First-principles data

BaSrHf2O6 (Fm-3m) by DFT (PBEsol) (remark: without LO-TO splitting) -> maximum zone-center phonon frequency (no LO-TO splitting) 846 cm^-1
HfPtS4 (P2/m), -2.4% biaxial strain in the (100) plane by LDA (VWN) -> computed direct gap Eg,dir 0.714 eV
Li2GeTeO6 (No. 146), ε_biax = -1% in the (11-20) plane by PBE+D3(BJ) -> computed direct gap Eg,dir 1.906 eV; vs expt.: unstrained Li2GeTeO6 (R3): band gap 4.65 eV (powder, diffuse reflectance)
ordered CdSe0.2Te0.8 (No. 160) by DFT (PBEsol) -> lowest zone-center optical phonon frequency (negative if imaginary) 20.35 cm^-1